DFT results

Q: What does r²SCAN give for rhombohedral B2 Nb1 O6 Rb1 (space group R-3m)?
A: The volume per atom is 13.2 Å3/atom.
When B2 Nb1 O6 Rb1 (Pc) is measured, the volume is 13.71 Å³/atom (diffraction).

Task: estimate the r²SCAN+rVV10 result for tetragonal Co1 H5 Mg2 (space group P4/nmm).
Answer: mass density 2.96 g/cm^3, formation energy with respect to competing phases -60 meV atom⁻¹ and cohesive energy of the solid 2.85 eV/atom
As measured, it has a density of 2.882 g/cm³.

Q: What does r²SCAN+rVV10 give for orthorhombic Bi1 I1 La4 O4 (space group Cmmm)?
A: The net magnetization is 0.00 Bohr magnetons per atom.

Q: What does GGA-PBE give for tetragonal Pt5 Sc2 Ti1 (space group I4/mmm)?
A: The calculated bandgap is 0.00 eV.

Q: What does GGA-PBE give for SrNiSi3 (space group I4mm)?
A: The heat of formation is -0.45 eV/atom.

Q: What does PBEsol+DMFT at 600 K, paramagnetic give for tetragonal Mn1 O4 V2 (space group I41/a) (double counting: following, kelvin: 600)?
A: The paramagnetic DFT+DMFT gap is 0.8 eV, the largest long-lived local moment along one axis in paramagnetic DMFT is 4.8 μB and the largest instantaneous local magnetic moment along one axis from DMFT is 4.84 μB.

Q: What does r²SCAN give for monoclinic O6 W2 Zn1 (space group P21/c) (spin polarization neglected)?
A: The volume per atom is 11.1 Å3/atom.

Q: What does HSE give for orthorhombic Cl6 Li1 Ni1 W1 (space group P2221)?
A: The HSE06 band gap is 2.37 eV.

Q: What does LDA give for orthorhombic Mo1 Rb2 Se4 (space group Pnma) (compare: mixture)?
A: The volume in the local-density approximation is 29.86 Å3/atom and the LDA-calculated formation enthalpy ΔH_f at 0 K is -0.791 eV/atom.

Task: estimate the r²SCAN+rVV10 result for Cs3AgTe2 (space group R-3c).
Answer: volume per atom 51.7 Å3/atom

Task: estimate the r²SCAN+U result for Na2CrO3 (space group Cmcm).
Answer: volume per atom 14.3 Å3/atom

Q: What does r²SCAN give for rhombohedral Co1 O3 Tc1 (space group R3c)?
A: The heat of formation is -1.44 eV/atom.

Q: What does r²SCAN give for ScNbH4 (space group P4/mmm)?
A: The volume per atom is 8.3 Å3/atom.

Task: estimate the PBEsol+DMFT at 600 K, paramagnetic result for monoclinic Cr5 O8 (space group C2/m) (double counting: following, kelvin: 600).
Answer: paramagnetic DMFT band gap 0.0 eV, largest long-lived local moment along one axis in paramagnetic DMFT 2.7 μB and largest instantaneous local magnetic moment along one axis from DMFT 2.93 μB

Task: estimate the r²SCAN result for 1144-type RbSrFe4As4.
Answer: mass density 5.41 g/cm^3, cohesive energy of the solid 3.77 eV/atom and density of states at the Fermi energy 0.56 per eV per atom

Task: estimate the r²SCAN+rVV10 result for YLF (LiYF4).
Answer: heat of formation -4.09 eV/atom